First-principles data

CuBiW2O8 [P1], -0.5% biaxial strain in the (001) plane | r2SCAN meta-GGA | strain energy per atom 0.397 meV/atom | mean in-plane stress σ∥ (positive = tensile) -0.947 GPa
MgTi2Mo [P4/mmm] | DFT (PBEsol) | ΔEf -0.02 eV/atom
AuAlSnS4 [I-4] | optB86b-vdW | mh* (harmonic average over directions) 0.413 m_0
La2S2Te [Immm] | SCAN+rVV10 | calculated band gap 2.28 eV
SrNi2Si [R-3m] | HSE06 hybrid DFT | electronic density of states near the Fermi level (within about 0.2 eV) 0.518 states/eV per atom | Fermi velocity averaged over the Fermi surface 5.929 10⁵ m/s | Hill-averaged shear modulus GH 36.56 GPa | E_Hill 95.80 GPa | C11 191.8 GPa | C12 78.20 GPa
ordered AgIn0.5Ga0.5Se2 [I-42m] | r2SCAN meta-GGA | ρ_calc 5.634 g/cm3 | mean nearest-neighbour (NN) spacing 2.509 Å | unit-cell parameter a 5.789 Å | lattice constant c 12.60 Å | average Se-site bond length (4 nearest neighbors) 2.585 Å
CsRbLi4Br6 [C2/m] | HSE06 hybrid DFT (remark: doubtful: it includes the strain energy of another functional's geometry) | ΔEf -1.79 eV/atom
RhAl3 [Pm-3m] | r2SCAN meta-GGA | ΔEf -0.55 eV/atom
BeZn3Se4 [P-4m2] | r2SCAN meta-GGA | frequency of the lowest Γ-point optical mode (negative values denote imaginary frequencies) 64.12 cm-1 | relative permittivity εr (electronic contribution, averaged over directions) 6.177 | directionally averaged long-wavelength refractive index 2.485 | birefringence n∥ − n⊥ relative to the optic axis 0.011
niobium(IV) oxide (NbO2) [Pa-3] | OFR2 | ΔEf -2.46 eV/atom [expt.: NbO2 (I41/a): formation enthalpy = -796.6 kJ/mol (298 K)]
ordered CaAuAs0.25P0.75 [Imm2] | DFT (PBEsol) | Hill-averaged shear modulus GH 39.01 GPa | E_Hill 99.95 GPa | frequency of the highest optical mode at Γ in the computed cell 319.3 cm-1 | enthalpy of mixing ΔH_mix from the P63mc end members CaAuAs and CaAuP 2.489 meV/atom | VRH Poisson's ratio 0.281 | aggregate compressional wave velocity VP 4.138 km s⁻¹
lead(II) titanate (PbTiO3) [P2_1/m], +3% biaxial strain parallel to (100) | PET-OMAD-S (machine-learned potential) | volume per atom 15.8 Å^3/atom [expt.: unstrained PbTiO3 (P4mm): volume = 12.68 Å³/atom (298 K, diffraction)]